First-principles data

In<sub>2</sub>GaSb<sub>3</sub> in I-4m2, (001) in-plane biaxial strain of +3%
functional: DFT-PBE
lattice constant a: 4.734 Å
lattice constant c: 18.90 Å
density: 5.212 g/cm³
mean distance to the nearest neighbour: 2.825 Å
shortest distance from In to its first shell of neighbours: 2.879 Å
longest distance from In to its first shell of neighbours: 2.882 Å

Fe<sub>5</sub>Mn<sub>4</sub>Pt in P4/mmm
functional: DFT-PBEsol
density of states within about 0.2 eV of the Fermi level: 1.242 states/eV per atom
spin polarisation near the Fermi level: 23.13 %
largest spin moment on one atom: 2.080 μB

RbLaCuO3 in Imm2, at 2 GPa
functional: DFT-PBEsol
density of states within about 0.2 eV of the Fermi level: 0.152 states/eV per atom

CdHgS<sub>2</sub> in P3m1, +1.5% (0001) biaxial strain, out-of-plane dimension fixed
functional: PET-OMAD-S (machine-learned potential)
energy relative to the unstrained cell: 4.530 meV/atom
mean in-plane stress, positive in tension: 1.879 GPa

CoCuTe4 in P21/c
functional: PET-OMat-S (machine-learned potential)
volume: 22.7 Å³/atom

Ni<sub>2</sub>GeSi in P2<sub>1</sub>/m, under uniaxial strain of +1% in the [010] direction
functional: DFT-PBE
density of states within about 0.2 eV of the Fermi level: 0.308 states/eV per atom
energy relative to the unstrained cell: 0.455 meV/atom
uniaxial stress, positive in tension: 0.967 GPa

BiSb<sub>3</sub>Se<sub>3</sub>Te<sub>3</sub> in R3m
functional: B3LYP
calculated smallest direct gap: 0.945 eV

In<sub>4</sub>GaBi<sub>5</sub> in I-4m2
functional: PET-OMAD-S (machine-learned potential)
shear modulus (Hill average): 14.23 GPa
Young's modulus (Hill average): 37.76 GPa
elastic constant C11: 57.88 GPa
elastic constant C12: 19.93 GPa
elastic constant C13: 30.78 GPa
elastic constant C33: 47.55 GPa

Au<sub>3</sub>Ag<sub>2</sub>Cu<sub>2</sub>Al<sub>2</sub> in P3m1
functional: SevenNet-0 (machine-learned potential)
volume: 15.9 Å³/atom

Tl<sub>2</sub>BC<sub>2</sub> in I4/mmm
functional: DFT-PBEsol
energy of formation: 1.18 eV/atom

MnZn<sub>3</sub> in P4/mmm
functional: DFT-PBE
lattice constant a: 3.902 Å
lattice constant c: 3.664 Å
density: 7.476 g/cm³
mean distance to the nearest neighbour: 2.676 Å

Ta<sub>5</sub>MoN<sub>6</sub> in Pmm2
functional: PET-OMAD-S (machine-learned potential)
energy of formation: -1.23 eV/atom

GaAlN2 in P3m1, -1% uniaxial strain along [0001]
functional: DFT-PBEsol
static permittivity: 9.4

wurtzite GaN in P6<sub>3</sub>mc
functional: PET-OMAD-S+D3(BJ) (machine-learned potential)
volume: 11.2 Å³/atom
experimental value: volume 11.52 Å³/atom (diffraction)

WMoSe<sub>6</sub> in P4/mmm
functional: PET-OMAD-S (machine-learned potential)
elastic constant C44: 10.43 GPa
Poisson's ratio (Hill average): 0.359

LiSrTiH<sub>6</sub> in F-43m, under uniaxial strain of -3% in the [111] direction
functional: PET-OMat-S+D3(BJ) (machine-learned potential)
energy relative to the unstrained cell: 1.941 meV/atom
uniaxial stress, positive in tension: -1.641 GPa